DFT results

Task: estimate the MS2 result for ordered Ba₀.₅Sr₀.₅TiO₃ [No. 225].
Answer: average volume per atom 12.3 Å³ per atom

Task: estimate the r²SCAN-L result for K₃SmAs₂S₈ [No. 15].
Answer: average volume per atom 27.8 Å³ per atom
In the lab, it shows a volume of 27.49 Å³/atom (220 K, diffraction).

Task: estimate the B3LYP result for Ba₃Bi₂TeO₉ [No. 165].
Answer: average volume per atom 17.1 Å³ per atom
Measurements on Ba3Bi2TeO9 (P-3c1) find a volume of 16.41 Å³/atom (diffraction).

Task: estimate the r²SCANh result for BaCuB2O5 [C2].
Answer: average volume per atom 13.1 Å³ per atom
In the lab, BaCuB2O5 (C2) shows a volume of 13.04 Å³/atom (diffraction).

Task: estimate the revPBE result for Pb₂VO₂(SeO₃)₂Cl [No. 4] (remark: it relaxed far from the starting structure).
Answer: average volume per atom 19.2 Å³ per atom
As measured, it has a volume of 15.75 Å³/atom (293 K, diffraction).

Q: What does r²SCAN+rVV10 give for Fe3Si [Fm-3m]?
A: The average volume per atom is 11.0 Å³ per atom.
Experimentally, it has a volume of 11.34 Å³/atom (diffraction).

Q: What does optB88-vdW give for MAX-phase Cr₂AlC?
A: The average volume per atom is 11.1 Å³ per atom.

Q: What does DFT-r2SCAN give for YGa [Cmcm]?
A: The average volume per atom is 23.9 Å³ per atom.
Experiment gives it a volume of 23.79 Å³/atom (diffraction).